Simulation summary

Mn4Fe2GaSn (Pmmm, orthorhombic) / DFT-PBEsol / average volume per atom 12.4 A^3/atom
ordered CaTe0.5Se0.5 (P4/mmm, tetragonal) / DFT-PBEsol / average volume per atom 26.2 A^3/atom
AuPd3 (Cmmm, orthorhombic), P = 3 GPa / EAM (force field) / average volume per atom 15.0 A^3/atom
BaLaMnRuO6 (I-4, tetragonal) / MACE-MPA-0 (machine-learned potential) / average volume per atom 13.4 A^3/atom
C12H8N2O4 (P-1, triclinic), P = 1 GPa / rVV10 / average volume per atom 8.8 A^3/atom [measured: C12H8N2O4 (P-1) at ambient pressure: volume 9.78 Å³/atom (298 K, diffraction)]
Lu2S3 (Pnma) / PET-OMAD-S+D3(BJ) (machine-learned potential) / average volume per atom 18.8 A^3/atom
CaOsCoC2 (I-4m2) / HISS / average volume per atom 12.9 A^3/atom
HfTi3SiC2 (Cmcm, orthorhombic) / vdW-DF3-opt2 / average volume per atom 13.3 A^3/atom